Computed values

Compound & Space group & System & Theory & Remark & Formation energy [eV/atom] & experimental value \\
\hline
Ga6S6TeSe2 & C2/m & - & DFT-LDA & doubtful: it includes the strain energy of another functional's geometry & -0.56 & - \\
Y$_3$PSb$_2$ & I4/mmm, tetragonal & - & r²SCAN+SOC & doubtful: it includes the strain energy of another functional's geometry & -1.51 & - \\
potassium gadolinium telluride KGdTe$_2$ & R-3m, rhombohedral & - & HSE06 hybrid DFT & doubtful: it includes the strain energy of another functional's geometry & -1.59 & - \\
ordered AlP$_{0.2}$As$_{0.8}$ & Imm2, orthorhombic & - & SCAN & doubtful: it includes the strain energy of another functional's geometry & -0.63 & - \\
Mo-Mn-Fe-Al compound MoMnFeAl & F-43m, cubic & - & DFT (PBEsol) & - & -0.23 & - \\
AuCu & I41/amd & - & r²SCAN+D3(BJ)-ATM & - & -0.02 & AuCu (P4/mmm): formation enthalpy -0.091 eV/atom \\
PdCu3 & P63/mmc & - & BEEF-vdW & doubtful: it includes the strain energy of another functional's geometry & -0.07 & - \\
Y-Cu-Al compound YCuAl & P-62m, hexagonal & - & DFT (PBEsol) & - & -0.48 & - \\
zinc selenide ZnSe & Pmmn, orthorhombic & - & HSE06 hybrid DFT & - & -0.78 & ZnSe (stilleite, F-43m): formation enthalpy -163 kJ/mol, or -0.845 eV/atom \\
VSc$_2$AsO$_8$ & I-4m2, tetragonal & - & r2SCAN meta-GGA & - & -2.84 & - \\
In$_2$AlPdRhPtZr$_3$ & Pm, monoclinic & - & MS-B86bl & - & -0.86 & - \\
ZrTeS2 & Pm & - & r²SCAN+D3(BJ) & - & -1.20 & - \\
SnPtS2Se2 & Cm & - & rVV10 & - & -0.41 & - \\
FeCo6Pd2 & C2/m & - & SCAN+rVV10 & doubtful: it includes the strain energy of another functional's geometry & -0.01 & - \\
indium hafnium tin oxide In$_4$Hf$_2$SnO$_{12}$ & P1, triclinic & - & DFT (PBEsol) & - & -2.27 & - \\
Ag-Cu compound AgCu$_2$ & P3$_1$12, trigonal & - & AM05 & doubtful: it includes the strain energy of another functional's geometry & 0.12 & - \\
Hf3Zr2S8Te2 & Cm & sheet, 1 layer & rVV10 & - & -1.42 & - \\
Ti8Zn & I4/mmm & - & vdW-DF2 & doubtful: it includes the strain energy of another functional's geometry & 0.00 & - \\
MgBeZnTe3 & P3m1 & - & HSE06 hybrid DFT & - & -0.66 & - \\
Nb2Pt2S6TeSe & Cm & - & HSE06+D3(BJ) & - & -0.72 & - \\
ordered BiSeI$_{0.25}$Cl$_{0.75}$ & Pm, monoclinic & - & r2SCAN meta-GGA & - & -0.70 & - \\
cobalt palladium selenide CoPd$_2$Se$_4$ & C2/m, monoclinic & - & rev-vdW-DF2 & doubtful: it includes the strain energy of another functional's geometry & -0.27 & - \\
Mo$_2$As$_2$P & Imm2, orthorhombic & - & HSE06 hybrid DFT & doubtful: it includes the strain energy of another functional's geometry & -0.35 & - \\
barium iridium oxide Ba$_4$Ir$_2$O$_9$ & P-3m1, trigonal & - & r2SCAN meta-GGA & - & -2.10 & - \\